{"formula": "CsNbTe3", "sg": "P63/mmc", "xc": "r2SCAN+rVV10, harmonic", "r2SCAN-calculated lowest optical vibrational frequency at Γ (minus sign for imaginary modes) [cm^-1]": -104, "frequency of the top phonon branch at Γ at the r2SCAN level, ignoring LO-TO splitting [cm^-1]": 224, "minimum r2SCAN phonon frequency at cell-doubling zone-boundary points (negative if imaginary) [cm^-1]": -101, "r2SCAN most negative phonon frequency (0 if no imaginary modes) [cm^-1]": -104, "maximum phonon energy ħω_max (r²SCAN) [cm^-1]": 224}
{"formula": "Sr3Ir2O9", "sg": "R-3c", "xc": "harmonic phonons (r2SCAN, with PBEsol+U's Born charges)", "r2SCAN-calculated lowest optical vibrational frequency at Γ (minus sign for imaginary modes) [cm^-1]": -63, "frequency of the top phonon branch at Γ at the r2SCAN level, ignoring LO-TO splitting [cm^-1]": 775, "minimum r2SCAN phonon frequency at cell-doubling zone-boundary points (negative if imaginary) [cm^-1]": -14, "r2SCAN most negative phonon frequency (0 if no imaginary modes) [cm^-1]": -63, "maximum phonon energy ħω_max (r²SCAN) [cm^-1]": 777}
{"formula": "MgCo3B2", "sg": "P6/mmm", "xc": "r2SCAN, harmonic", "r2SCAN-calculated lowest optical vibrational frequency at Γ (minus sign for imaginary modes) [cm^-1]": 121, "frequency of the top phonon branch at Γ at the r2SCAN level, ignoring LO-TO splitting [cm^-1]": 698, "minimum r2SCAN phonon frequency at cell-doubling zone-boundary points (negative if imaginary) [cm^-1]": 70, "r2SCAN most negative phonon frequency (0 if no imaginary modes) [cm^-1]": 0, "maximum phonon energy ħω_max (r²SCAN) [cm^-1]": 759, "average phonon frequency ⟨ω⟩ calculated with r2SCAN [cm^-1]": 344}
{"formula": "KWO3", "sg": "Pm-3m", "xc": "r2SCAN+rVV10, harmonic", "r2SCAN-calculated lowest optical vibrational frequency at Γ (minus sign for imaginary modes) [cm^-1]": 198, "frequency of the top phonon branch at Γ at the r2SCAN level, ignoring LO-TO splitting [cm^-1]": 618, "minimum r2SCAN phonon frequency at cell-doubling zone-boundary points (negative if imaginary) [cm^-1]": 102, "r2SCAN most negative phonon frequency (0 if no imaginary modes) [cm^-1]": 0, "maximum phonon energy ħω_max (r²SCAN) [cm^-1]": 840, "average phonon frequency ⟨ω⟩ calculated with r2SCAN [cm^-1]": 357}
{"formula": "Ta", "sg": "Pm-3n", "xc": "r2SCAN, harmonic", "r2SCAN-calculated lowest optical vibrational frequency at Γ (minus sign for imaginary modes) [cm^-1]": 18, "frequency of the top phonon branch at Γ at the r2SCAN level, ignoring LO-TO splitting [cm^-1]": 229, "minimum r2SCAN phonon frequency at cell-doubling zone-boundary points (negative if imaginary) [cm^-1]": 39, "r2SCAN most negative phonon frequency (0 if no imaginary modes) [cm^-1]": 0, "maximum phonon energy ħω_max (r²SCAN) [cm^-1]": 229, "average phonon frequency ⟨ω⟩ calculated with r2SCAN [cm^-1]": 123}
{"formula": "RhPt6Ge", "sg": "Fm-3m", "xc": "r2SCAN, harmonic", "r2SCAN-calculated lowest optical vibrational frequency at Γ (minus sign for imaginary modes) [cm^-1]": -17, "frequency of the top phonon branch at Γ at the r2SCAN level, ignoring LO-TO splitting [cm^-1]": 210, "minimum r2SCAN phonon frequency at cell-doubling zone-boundary points (negative if imaginary) [cm^-1]": 26, "r2SCAN most negative phonon frequency (0 if no imaginary modes) [cm^-1]": -17, "maximum phonon energy ħω_max (r²SCAN) [cm^-1]": 210}
{"formula": "Bi8Mo7Se14S12", "sg": "P3", "xc": "r2SCAN+rVV10, harmonic", "r2SCAN-calculated lowest optical vibrational frequency at Γ (minus sign for imaginary modes) [cm^-1]": 5, "frequency of the top phonon branch at Γ at the r2SCAN level, ignoring LO-TO splitting [cm^-1]": 464, "minimum r2SCAN phonon frequency at cell-doubling zone-boundary points (negative if imaginary) [cm^-1]": 3, "r2SCAN most negative phonon frequency (0 if no imaginary modes) [cm^-1]": 0, "maximum phonon energy ħω_max (r²SCAN) [cm^-1]": 465, "average phonon frequency ⟨ω⟩ calculated with r2SCAN [cm^-1]": 194}
{"formula": "K2NaSbO4", "sg": "P2/c", "xc": "r2SCAN, harmonic", "r2SCAN-calculated lowest optical vibrational frequency at Γ (minus sign for imaginary modes) [cm^-1]": 48, "frequency of the top phonon branch at Γ at the r2SCAN level, ignoring LO-TO splitting [cm^-1]": 652, "minimum r2SCAN phonon frequency at cell-doubling zone-boundary points (negative if imaginary) [cm^-1]": 41, "r2SCAN most negative phonon frequency (0 if no imaginary modes) [cm^-1]": 0, "maximum phonon energy ħω_max (r²SCAN) [cm^-1]": 668, "average phonon frequency ⟨ω⟩ calculated with r2SCAN [cm^-1]": 295}
{"formula": "Dy2O3", "sg": "Pbcn", "xc": "r2SCAN, harmonic", "r2SCAN-calculated lowest optical vibrational frequency at Γ (minus sign for imaginary modes) [cm^-1]": 74, "frequency of the top phonon branch at Γ at the r2SCAN level, ignoring LO-TO splitting [cm^-1]": 578, "minimum r2SCAN phonon frequency at cell-doubling zone-boundary points (negative if imaginary) [cm^-1]": 53, "r2SCAN most negative phonon frequency (0 if no imaginary modes) [cm^-1]": 0, "maximum phonon energy ħω_max (r²SCAN) [cm^-1]": 609, "average phonon frequency ⟨ω⟩ calculated with r2SCAN [cm^-1]": 295, "expt.": "Dy2O3 (Ia-3): highest zone-centre phonon = 589 cm⁻¹ (powder, Raman)"}
{"formula": "RbSc13Ti6S32", "sg": "P2/m", "xc": "r2SCAN+rVV10, harmonic", "r2SCAN-calculated lowest optical vibrational frequency at Γ (minus sign for imaginary modes) [cm^-1]": 51, "frequency of the top phonon branch at Γ at the r2SCAN level, ignoring LO-TO splitting [cm^-1]": 410, "minimum r2SCAN phonon frequency at cell-doubling zone-boundary points (negative if imaginary) [cm^-1]": 11, "r2SCAN most negative phonon frequency (0 if no imaginary modes) [cm^-1]": 0, "maximum phonon energy ħω_max (r²SCAN) [cm^-1]": 412, "average phonon frequency ⟨ω⟩ calculated with r2SCAN [cm^-1]": 231}
{"formula": "Ni3Ge2", "sg": "P-6m2", "xc": "r2SCAN, harmonic", "r2SCAN-calculated lowest optical vibrational frequency at Γ (minus sign for imaginary modes) [cm^-1]": 91, "frequency of the top phonon branch at Γ at the r2SCAN level, ignoring LO-TO splitting [cm^-1]": 340, "minimum r2SCAN phonon frequency at cell-doubling zone-boundary points (negative if imaginary) [cm^-1]": 51, "r2SCAN most negative phonon frequency (0 if no imaginary modes) [cm^-1]": 0, "maximum phonon energy ħω_max (r²SCAN) [cm^-1]": 358, "average phonon frequency ⟨ω⟩ calculated with r2SCAN [cm^-1]": 177}
{"formula": "Zr2N2Te", "sg": "Immm", "xc": "r2SCAN, harmonic", "r2SCAN-calculated lowest optical vibrational frequency at Γ (minus sign for imaginary modes) [cm^-1]": 32, "frequency of the top phonon branch at Γ at the r2SCAN level, ignoring LO-TO splitting [cm^-1]": 625, "minimum r2SCAN phonon frequency at cell-doubling zone-boundary points (negative if imaginary) [cm^-1]": -33, "r2SCAN most negative phonon frequency (0 if no imaginary modes) [cm^-1]": -33, "maximum phonon energy ħω_max (r²SCAN) [cm^-1]": 750}
{"formula": "PtGe3O8", "sg": "P-421m", "xc": "r2SCAN, harmonic", "r2SCAN-calculated lowest optical vibrational frequency at Γ (minus sign for imaginary modes) [cm^-1]": 114, "frequency of the top phonon branch at Γ at the r2SCAN level, ignoring LO-TO splitting [cm^-1]": 863, "minimum r2SCAN phonon frequency at cell-doubling zone-boundary points (negative if imaginary) [cm^-1]": 54, "r2SCAN most negative phonon frequency (0 if no imaginary modes) [cm^-1]": 0, "maximum phonon energy ħω_max (r²SCAN) [cm^-1]": 882, "average phonon frequency ⟨ω⟩ calculated with r2SCAN [cm^-1]": 445}
{"formula": "FeSi-type RuSi", "sg": "P213", "xc": "r2SCAN, harmonic", "r2SCAN-calculated lowest optical vibrational frequency at Γ (minus sign for imaginary modes) [cm^-1]": 166, "frequency of the top phonon branch at Γ at the r2SCAN level, ignoring LO-TO splitting [cm^-1]": 446, "minimum r2SCAN phonon frequency at cell-doubling zone-boundary points (negative if imaginary) [cm^-1]": 119, "r2SCAN most negative phonon frequency (0 if no imaginary modes) [cm^-1]": 0, "maximum phonon energy ħω_max (r²SCAN) [cm^-1]": 480, "average phonon frequency ⟨ω⟩ calculated with r2SCAN [cm^-1]": 271}
{"formula": "Pb2Sc4HfO12", "sg": "P1", "xc": "r2SCAN, harmonic", "r2SCAN-calculated lowest optical vibrational frequency at Γ (minus sign for imaginary modes) [cm^-1]": 95, "frequency of the top phonon branch at Γ at the r2SCAN level, ignoring LO-TO splitting [cm^-1]": 685, "minimum r2SCAN phonon frequency at cell-doubling zone-boundary points (negative if imaginary) [cm^-1]": 50, "r2SCAN most negative phonon frequency (0 if no imaginary modes) [cm^-1]": 0, "maximum phonon energy ħω_max (r²SCAN) [cm^-1]": 709, "average phonon frequency ⟨ω⟩ calculated with r2SCAN [cm^-1]": 343}
{"formula": "Ag3SiO4", "sg": "R3c", "xc": "r2SCAN, harmonic", "r2SCAN-calculated lowest optical vibrational frequency at Γ (minus sign for imaginary modes) [cm^-1]": 38, "frequency of the top phonon branch at Γ at the r2SCAN level, ignoring LO-TO splitting [cm^-1]": 862, "minimum r2SCAN phonon frequency at cell-doubling zone-boundary points (negative if imaginary) [cm^-1]": 32, "r2SCAN most negative phonon frequency (0 if no imaginary modes) [cm^-1]": 0, "maximum phonon energy ħω_max (r²SCAN) [cm^-1]": 862, "average phonon frequency ⟨ω⟩ calculated with r2SCAN [cm^-1]": 313}
{"formula": "RbNbTeO6", "sg": "Imma", "xc": "r2SCAN, harmonic", "r2SCAN-calculated lowest optical vibrational frequency at Γ (minus sign for imaginary modes) [cm^-1]": -92, "frequency of the top phonon branch at Γ at the r2SCAN level, ignoring LO-TO splitting [cm^-1]": 905, "minimum r2SCAN phonon frequency at cell-doubling zone-boundary points (negative if imaginary) [cm^-1]": -84, "r2SCAN most negative phonon frequency (0 if no imaginary modes) [cm^-1]": -92, "maximum phonon energy ħω_max (r²SCAN) [cm^-1]": 917}
{"formula": "CsLa2Ir2Si7", "sg": "Cmcm", "xc": "r2SCAN, harmonic", "r2SCAN-calculated lowest optical vibrational frequency at Γ (minus sign for imaginary modes) [cm^-1]": 23, "frequency of the top phonon branch at Γ at the r2SCAN level, ignoring LO-TO splitting [cm^-1]": 371, "minimum r2SCAN phonon frequency at cell-doubling zone-boundary points (negative if imaginary) [cm^-1]": 7, "r2SCAN most negative phonon frequency (0 if no imaginary modes) [cm^-1]": 0, "maximum phonon energy ħω_max (r²SCAN) [cm^-1]": 412, "average phonon frequency ⟨ω⟩ calculated with r2SCAN [cm^-1]": 198}
{"formula": "FeCo2Si6", "sg": "P-3m1", "xc": "r2SCAN, harmonic", "r2SCAN-calculated lowest optical vibrational frequency at Γ (minus sign for imaginary modes) [cm^-1]": 96, "frequency of the top phonon branch at Γ at the r2SCAN level, ignoring LO-TO splitting [cm^-1]": 384, "minimum r2SCAN phonon frequency at cell-doubling zone-boundary points (negative if imaginary) [cm^-1]": 58, "r2SCAN most negative phonon frequency (0 if no imaginary modes) [cm^-1]": 0, "maximum phonon energy ħω_max (r²SCAN) [cm^-1]": 401, "average phonon frequency ⟨ω⟩ calculated with r2SCAN [cm^-1]": 276}
{"formula": "CsSc7Ir6Pt2Al3Te2", "sg": "Pmmm", "xc": "r2SCAN, harmonic", "r2SCAN-calculated lowest optical vibrational frequency at Γ (minus sign for imaginary modes) [cm^-1]": 36, "frequency of the top phonon branch at Γ at the r2SCAN level, ignoring LO-TO splitting [cm^-1]": 389, "minimum r2SCAN phonon frequency at cell-doubling zone-boundary points (negative if imaginary) [cm^-1]": 11, "r2SCAN most negative phonon frequency (0 if no imaginary modes) [cm^-1]": 0, "maximum phonon energy ħω_max (r²SCAN) [cm^-1]": 393, "average phonon frequency ⟨ω⟩ calculated with r2SCAN [cm^-1]": 175}
{"formula": "CsNb4O10", "sg": "P-1", "xc": "r2SCAN, harmonic", "r2SCAN-calculated lowest optical vibrational frequency at Γ (minus sign for imaginary modes) [cm^-1]": 41, "frequency of the top phonon branch at Γ at the r2SCAN level, ignoring LO-TO splitting [cm^-1]": 953, "minimum r2SCAN phonon frequency at cell-doubling zone-boundary points (negative if imaginary) [cm^-1]": 14, "r2SCAN most negative phonon frequency (0 if no imaginary modes) [cm^-1]": 0, "maximum phonon energy ħω_max (r²SCAN) [cm^-1]": 953, "average phonon frequency ⟨ω⟩ calculated with r2SCAN [cm^-1]": 344}
{"formula": "KTi7C26S14", "sg": "P3", "xc": "r2SCAN+rVV10, harmonic", "r2SCAN-calculated lowest optical vibrational frequency at Γ (minus sign for imaginary modes) [cm^-1]": 13, "frequency of the top phonon branch at Γ at the r2SCAN level, ignoring LO-TO splitting [cm^-1]": 1583, "minimum r2SCAN phonon frequency at cell-doubling zone-boundary points (negative if imaginary) [cm^-1]": 2, "r2SCAN most negative phonon frequency (0 if no imaginary modes) [cm^-1]": 0, "maximum phonon energy ħω_max (r²SCAN) [cm^-1]": 1622, "average phonon frequency ⟨ω⟩ calculated with r2SCAN [cm^-1]": 611}
{"formula": "SrHfN2", "sg": "P4/nmm", "xc": "r2SCAN, harmonic", "r2SCAN-calculated lowest optical vibrational frequency at Γ (minus sign for imaginary modes) [cm^-1]": 78, "frequency of the top phonon branch at Γ at the r2SCAN level, ignoring LO-TO splitting [cm^-1]": 744, "minimum r2SCAN phonon frequency at cell-doubling zone-boundary points (negative if imaginary) [cm^-1]": 46, "r2SCAN most negative phonon frequency (0 if no imaginary modes) [cm^-1]": 0, "maximum phonon energy ħω_max (r²SCAN) [cm^-1]": 791, "average phonon frequency ⟨ω⟩ calculated with r2SCAN [cm^-1]": 302}
{"formula": "YIr3B", "sg": "Pm-3m", "xc": "r2SCAN, harmonic", "r2SCAN-calculated lowest optical vibrational frequency at Γ (minus sign for imaginary modes) [cm^-1]": 83, "frequency of the top phonon branch at Γ at the r2SCAN level, ignoring LO-TO splitting [cm^-1]": 565, "minimum r2SCAN phonon frequency at cell-doubling zone-boundary points (negative if imaginary) [cm^-1]": 73, "r2SCAN most negative phonon frequency (0 if no imaginary modes) [cm^-1]": 0, "maximum phonon energy ħω_max (r²SCAN) [cm^-1]": 714, "average phonon frequency ⟨ω⟩ calculated with r2SCAN [cm^-1]": 230}
{"formula": "RuTa2O6", "sg": "P42/mnm", "xc": "r2SCAN, harmonic", "r2SCAN-calculated lowest optical vibrational frequency at Γ (minus sign for imaginary modes) [cm^-1]": 27, "frequency of the top phonon branch at Γ at the r2SCAN level, ignoring LO-TO splitting [cm^-1]": 852, "minimum r2SCAN phonon frequency at cell-doubling zone-boundary points (negative if imaginary) [cm^-1]": -88, "r2SCAN most negative phonon frequency (0 if no imaginary modes) [cm^-1]": -88, "maximum phonon energy ħω_max (r²SCAN) [cm^-1]": 856}
{"formula": "Ba2Sr2Hf3Nb4O15", "sg": "P4/mmm", "xc": "r2SCAN, harmonic", "r2SCAN-calculated lowest optical vibrational frequency at Γ (minus sign for imaginary modes) [cm^-1]": 42, "frequency of the top phonon branch at Γ at the r2SCAN level, ignoring LO-TO splitting [cm^-1]": 777, "minimum r2SCAN phonon frequency at cell-doubling zone-boundary points (negative if imaginary) [cm^-1]": -92, "r2SCAN most negative phonon frequency (0 if no imaginary modes) [cm^-1]": -92, "maximum phonon energy ħω_max (r²SCAN) [cm^-1]": 824}
{"formula": "In2(TeO3)3", "sg": "P63/m", "xc": "r2SCAN, harmonic", "r2SCAN-calculated lowest optical vibrational frequency at Γ (minus sign for imaginary modes) [cm^-1]": 64, "frequency of the top phonon branch at Γ at the r2SCAN level, ignoring LO-TO splitting [cm^-1]": 860, "minimum r2SCAN phonon frequency at cell-doubling zone-boundary points (negative if imaginary) [cm^-1]": 27, "r2SCAN most negative phonon frequency (0 if no imaginary modes) [cm^-1]": 0, "maximum phonon energy ħω_max (r²SCAN) [cm^-1]": 862, "average phonon frequency ⟨ω⟩ calculated with r2SCAN [cm^-1]": 335}
{"formula": "CaPd4Al", "sg": "P4/mmm", "xc": "r2SCAN, harmonic", "r2SCAN-calculated lowest optical vibrational frequency at Γ (minus sign for imaginary modes) [cm^-1]": 65, "frequency of the top phonon branch at Γ at the r2SCAN level, ignoring LO-TO splitting [cm^-1]": 339, "minimum r2SCAN phonon frequency at cell-doubling zone-boundary points (negative if imaginary) [cm^-1]": 37, "r2SCAN most negative phonon frequency (0 if no imaginary modes) [cm^-1]": 0, "maximum phonon energy ħω_max (r²SCAN) [cm^-1]": 372, "average phonon frequency ⟨ω⟩ calculated with r2SCAN [cm^-1]": 160}
{"formula": "PdSnTe3", "sg": "R-3m", "xc": "r2SCAN+rVV10, harmonic", "r2SCAN-calculated lowest optical vibrational frequency at Γ (minus sign for imaginary modes) [cm^-1]": 23, "frequency of the top phonon branch at Γ at the r2SCAN level, ignoring LO-TO splitting [cm^-1]": 179, "minimum r2SCAN phonon frequency at cell-doubling zone-boundary points (negative if imaginary) [cm^-1]": 10, "r2SCAN most negative phonon frequency (0 if no imaginary modes) [cm^-1]": 0, "maximum phonon energy ħω_max (r²SCAN) [cm^-1]": 179, "average phonon frequency ⟨ω⟩ calculated with r2SCAN [cm^-1]": 107}
{"formula": "Ag5Bi4S9", "sg": "I4/mmm", "xc": "r2SCAN+rVV10, harmonic", "r2SCAN-calculated lowest optical vibrational frequency at Γ (minus sign for imaginary modes) [cm^-1]": -14, "frequency of the top phonon branch at Γ at the r2SCAN level, ignoring LO-TO splitting [cm^-1]": 255, "minimum r2SCAN phonon frequency at cell-doubling zone-boundary points (negative if imaginary) [cm^-1]": -65, "r2SCAN most negative phonon frequency (0 if no imaginary modes) [cm^-1]": -65, "maximum phonon energy ħω_max (r²SCAN) [cm^-1]": 296}
{"formula": "KBa2SrRu2O9", "sg": "P63/mmc", "xc": "r2SCAN, harmonic", "r2SCAN-calculated lowest optical vibrational frequency at Γ (minus sign for imaginary modes) [cm^-1]": -81, "frequency of the top phonon branch at Γ at the r2SCAN level, ignoring LO-TO splitting [cm^-1]": 820, "minimum r2SCAN phonon frequency at cell-doubling zone-boundary points (negative if imaginary) [cm^-1]": -69, "r2SCAN most negative phonon frequency (0 if no imaginary modes) [cm^-1]": -81, "maximum phonon energy ħω_max (r²SCAN) [cm^-1]": 820}
{"formula": "Hf26Nb2Mo4C19N13", "sg": "P4/mmm", "xc": "r2SCAN, harmonic", "r2SCAN-calculated lowest optical vibrational frequency at Γ (minus sign for imaginary modes) [cm^-1]": 93, "frequency of the top phonon branch at Γ at the r2SCAN level, ignoring LO-TO splitting [cm^-1]": 739, "minimum r2SCAN phonon frequency at cell-doubling zone-boundary points (negative if imaginary) [cm^-1]": 62, "r2SCAN most negative phonon frequency (0 if no imaginary modes) [cm^-1]": 0, "maximum phonon energy ħω_max (r²SCAN) [cm^-1]": 739, "average phonon frequency ⟨ω⟩ calculated with r2SCAN [cm^-1]": 359}